DFT results

Calculations on B2 RuGa (Pm-3m) with RPBE yield a Ru spin moment of 0.00 Bohr magnetons.
Calculations on Ba₄Ru₃O₁₀ (Cmce) with MS2 yield a Ru spin moment of 0.90 Bohr magnetons. Experiment gives it an ordered moment of 1 μB (for Ru, roughly, the largest, on the Ru at the trimers' ends).